First-principles data

| Crystal | Space group | System | Theory | Remark | Result | experimental value |
|---|---|---|---|---|---|---|
| AlC₃Hf₅Si | R3m | - | PBEsol | - | mean atomic volume 15.1 Å³ per atom | - |
| NiAs-type niobium(II) sulfide | - | - | LDA | - | electronic density of states near the Fermi level (within about 0.2 eV) 1.173 states/eV per atom; average vF 2.892 10⁵ m/s | - |
| LuScO₃ (lutetium scandium oxide) | P3m1 | - | r²SCAN+rVV10 | - | theoretical min. direct gap 4.426 eV | - |
| BaCl2 | P-62m | -3% uniaxial strain along [0001] | PBE | - | theoretical Eg 4.42 eV | - |
| ordered Mg₀.₅Zn₀.₅O | R3̄m | +1.5% uniaxial strain along [11-20] | r²SCAN | - | theoretical min. direct gap 2.901 eV | Mg0.5Zn0.5O (alloy, P63mc): band gap = 4.5 eV (film) |
| ordered Si₀.₅Ge₀.₅ | P3̄m1 | - | Tersoff (force field) | - | incompressibility 86 GPa | - |
| ordered MgS₀.₅Se₀.₅ | P4̄m2 | -1% uniaxial strain along [110] | GLLB-SC | - | theoretical Eg 5.37 eV | - |
| BaHf₂O₆Sn | Pmm2 | - | MACE-MPA-0 (machine-learned potential) | - | ΔHf -3.10 eV/atom | - |
| Al₃C₄Nb | Cmmm | - | PBE | - | theoretical Eg 0.00 eV | - |
| ordered Zr₀.₇₅Ti₀.₂₅O₂ | I4̄2m | - | PBEsol | - | mean atomic volume 10.9 Å³ per atom | - |
| orthorhombic magnesium silicon nitride | - | -1.2% uniaxial strain along [010] | PET-OMat-S (machine-learned potential) | - | mean atomic volume 10.8 Å³ per atom | - |
| CoF₆Ni | P4₂nm | - | PBE+U | - | max. atomic spin moment ms 1.830 μ_B | - |
| L10 FeNi | - | +2% biaxial strain in the (110) plane | PBEsol | - | magnetic moment 1.57 Bohr magnetons per atom | unstrained Fe0.5Ni0.5 (alloy, Fm-3m): saturation moment per atom = 1.56 μB (single crystal, 300 K, disordered, volume magnetization) |
| ordered CoGe₀.₂₅Si₀.₇₅ | P2₁ | - | PBEsol | - | mean atomic volume 11.6 Å³ per atom | - |
| As₃InS₃Se₃ | R3m | - | PET-OMAD-S+D3(BJ) (machine-learned potential) | - | mean atomic volume 20.5 Å³ per atom | - |
| ordered Sc₀.₅In₀.₅N | C2/m | +2.25% shear strain between [001] and [010] | PBEsol | without LO-TO splitting | highest phonon wavenumber at q = 0 (without LO–TO splitting) 584 cm-1 | - |
| SeTeTi | - | two-dimensional (2D) nanosheet, on the lattice of ZrSeTe | PBEsol | - | electronic density of states near the Fermi level (within about 0.2 eV) 0.245 states/eV per atom | - |
| 1T-stannic sulfide | - | +0.75% shear strain between [11-20] and [0001] | PBE+D3(BJ) | - | lowest ω_opt(Γ) (< 0 if imaginary) 200.4 cm-1 | - |
| AsPbSbSi | R3m | - | LAK | doubtful: it includes the strain energy of another functional's geometry | ΔHf 0.05 eV/atom | - |
| alpha-beryllium dichloride | - | +4.5% uniaxial strain along [001], other dimensions held | LDA | - | orientationally averaged effective hole mass (harmonic average) 2.752 m₀ | - |
| As₂CaPd₂ | I4/mmm | +3% biaxial strain in the (001) plane, other dimensions held | LDA | - | electronic density of states near the Fermi level (within about 0.2 eV) 0.390 states/eV per atom | - |
| AsCaCdI | P6̄m2 | - | PBEsol0 | - | theoretical min. direct gap 0.442 eV | - |
| GeHfRh | P6̄2m | at 2 GPa | LAK | - | electronic density of states near the Fermi level (within about 0.2 eV) 0.548 states/eV per atom | - |
| S₃SeTeZn₅ | R3m | -1.2% biaxial strain in the (0001) plane | PBE | - | strain energy 2.713 meV/atom; mean in-plane stress (negative in compression) -1.540 GPa | - |